Simulation summary

At the DFT-PBEsol level, Al1 Ga3 N6 Y2 (space group P1) shows a CBM effective mass of 0.71 m₀.
At the DFT-PBE level, a neutral phosphorus-site vacancy (site 3 of 4) in ordered Ga0.75Al0.25P (space group P3m1) (32 atoms/cell) (remark: doubtful: the moment doesn't fit the electron count, so bands are partly filled on this k-mesh) shows a theoretical widest DOS gap near the Fermi level EF of 0.240 eV and a theoretical gap between the highest occupied and lowest unoccupied levels of 0.000 eV.
At the PET-MAD-S 1.6 (machine-learned potential) level, Ca2Pd3AuSi4 (space group C222) shows a bulk modulus B of 102 GPa.
At the DFT-PBE level, the O2 Si1(100) surface (space group Pna21) (slab thickness = 10.2 Å) shows an electron affinity χ of 4.5 eV. Measurements on O2 Si1 (amorphous) find an electron affinity of 0.9 eV (298 K).
According to DFT-PBE, magnesium incorporated on the silicon sublattice (site 3 of 6) in ordered Si0.5Ge0.5 (space group P1) (substitution level 1/12) has an a-axis lattice constant of 3.991 Å, a lattice parameter b of 6.887 Å, a c lattice constant of 10.65 Å, a doped-site bond distance d_avg, averaged over the 4 nearest neighbours of 2.601 Å and a change in cell volume per atom of 2.489 %.
According to DFT-PBEsol, the La1 Rh1 Si3(100) surface (space group I4mm) (slab thickness = 6.4 Å) has a density of states N(E) averaged over approximately EF ± 0.2 eV of 0.428 states/eV per atom.
According to PET-OMAD-S (machine-learned potential), CsGaS2-mC16 (space group C2/c) has a V/N of 30 Å³/atom. Experimentally, it has a volume of 30.83 Å³/atom (diffraction).
According to DFT-HSE06, an ultrathin sheet of Bi2 Ge1 Se1 Te3 (space group R3m) (1L) (remark: doubtful: the step to a band edge, which was taken from another method's bands, may not hold here) has an ionization energy of 4.8 eV.
At the DFT-PBEsol level, a (001) slab of galena (PbS) (slab thickness = 18.0 Å) shows an ionization energy of 4.4 eV. In the lab, PbS (Fm-3m) shows an ionisation energy of 5 eV (photoemission threshold).
According to PBE+D3(BJ), a neutral lithium interstitial in Ga3 In1 S2 Se2 (space group P3m1) (32 atoms/cell) has a largest atomic shift in the host crystal of 0.262 Å.
At the DFT (LDA) level, a neutral H interstitial in ScAl (space group R-3m) (under +4.5% of biaxial strain in the (111) plane, 32-atom cell, Sc-rich) (remark: doubtful: it includes the strain energy of another functional's geometry) shows a defect formation energy of -0.3 eV.
At the DFT-PBE level, a neutral In-on-Sc antisite (site 1 of 2) in Sc2InGaO6 (space group R3) (40-atom cell) shows an average nearest-neighbor outward relaxation at the defect site of 0.049 Å and a largest atomic shift in the host crystal of 0.069 Å.
According to DFT-r2SCAN, vanadium incorporated on the titanium sublattice (site 1 of 2) in ordered Hf0.25Ti0.75O2 (space group Immm) (substitution level 1/9) has an a-axis lattice constant of 6.044 Å, a lattice parameter b of 6.555 Å, a c lattice constant of 6.594 Å, a doped-site bond distance d_avg, averaged over the 6 nearest neighbours of 1.950 Å and a change in cell volume per atom of -0.490 %.
According to DFT-PBEsol, Fe1 Ni2 Pt2 (space group R-3m) has a density of states N(E) averaged over approximately EF ± 0.2 eV of 1.135 states/eV per atom, a spin polarisation of the electronic states near the Fermi level of -47.42 % and a maximum atom-resolved spin moment of 2.713 Bohr magnetons.
According to DFT (LDA), a neutral Si-on-Sn antisite in Si2GeSn (space group P-4m2) (32-atom cell, from the pure elements) has a defect formation energy of -0.3 eV.
According to DFT-HSE06, the ordered Cd0.5Hg0.5S(11-20) surface (space group R3m) (slab thickness = 6.3 Å) has an electron affinity χ of 4.2 eV.
At the DFT (LDA) level, C3 Si5 (space group P-43m) shows an empirically estimated Vickers hardness of 19.42 GPa, an aggregate compressional wave velocity VP of 10.68 km s⁻¹, a S-wave velocity of the polycrystalline material of 6.530 km s⁻¹ and a Debye temperature from elastic constants of 933.8 K.
At the DFT-PBEsol level, ordered PtIn1.5Al0.5 (space group Cmmm) shows an a-axis lattice constant of 8.857 Å, a lattice parameter b of 12.54 Å, a c lattice constant of 4.426 Å, a density ρ of 10.29 g/cm³, an average distance from each atom to its closest neighbor of 2.648 Å and a separation of the closest pair of atoms of 2.567 Å.
At the SevenNet-0 (machine-learned potential) level, ordered Mg0.5Zn0.5Te (space group R3m) shows an E_f of -0.7 eV/atom.
According to DFT (LDA), the (100) surface of TiBrCl (space group P4/nmm) (6.6 Å film) has an ionization energy of 3.8 eV.
According to HSE06@PBE, the (010) surface of Na2ZnHfO4 (space group C2/m) (7.8 Å film) has a theoretical Eg^dir of 3.388 eV.
At the PW91 level, Ba1 Na1 P1 (space group P-62m) shows an E_f of -0.9 eV/atom.
According to RPBE, the N1 Ta1(10-10) surface (space group P-62m) (slab thickness = 16.5 Å) (remark: doubtful: it includes the strain energy of another functional's geometry) has a γ_surf of 2.5 J/m2.
According to rev-vdW-DF2, Bi2 Ge1 Te4 (space group R3m) has a theoretical Eg^dir of 0.354 eV. In the lab, Bi2 Ge1 Te4 (alloy, R-3m) shows a band gap of 0.18 eV (10 K, photon-energy-dependent ARPES).